First-principles data

* Ru$_5$W$_2$ (R-3m): HSE06 volume per atom 14.1 Å³ per atom
* InAl3N2As2 (Cm), at 1.5 GPa: PBEsol volume per atom 16.7 Å³ per atom
* Rh$_2$CaS$_6$ (P-31m): r2SCAN volume per atom 19.3 Å³ per atom
* Cs2SiF6 (Fm-3m): BLYP volume per atom 20.8 Å³ per atom; vs experiment: volume 19.52 Å³/atom (diffraction)
* CoMn$_2$Ge (F-43m), under an applied pressure of 4 GPa: PBEsol volume per atom 11.2 Å³ per atom
* γ-MgH$_2$: vdW-DF3-opt2 volume per atom 9.9 Å³ per atom; vs experiment: MgH2 (P42/mnm): volume 10.27 Å³/atom (diffraction)
* BeCd5O6 (P3m1): PBEsol volume per atom 14.7 Å³ per atom
* PtLaAsO (P4/nmm): r2SCAN volume per atom 18.8 Å³ per atom
* UNa$_2$O$_4$ (Pbam): PBEsol volume per atom 13.8 Å³ per atom; vs experiment: UNa2O4 (Pccn): volume 14.49 Å³/atom (diffraction)
* SnNb$_3$O$_6$ (P6$_3$22): MACE-MPA-0 (machine-learned potential) volume per atom 14.6 Å³ per atom
* Ag$_2$ScO$_4$ (I4$_1$/a): SevenNet-l3i5 (machine-learned potential) volume per atom 12.1 Å³ per atom
* Sc$_5$P$_4$S (I4/mmm): PET-OMat-S (machine-learned potential) volume per atom 18.6 Å³ per atom
* alpha-MoB2 (P6/mmm), -3% biaxial strain in the (11-20) plane: PET-MAD-S 1.6 (machine-learned potential) volume per atom 8.4 Å³ per atom; vs experiment: unstrained MoB2 (P6/mmm): volume 8.36 Å³/atom (diffraction)
* SiSe$_2$ (P2$_1$/c): LDA volume per atom 25.4 Å³ per atom; vs experiment: SiSe2 (Ibam): volume 28.28 Å³/atom (diffraction)
* LiNa$_2$SbS$_4$ (I-4): PBEsol volume per atom 23.4 Å³ per atom
* Ni$_3$IrGe$_2$Si$_2$ (Pm): r2SCAN volume per atom 13.3 Å³ per atom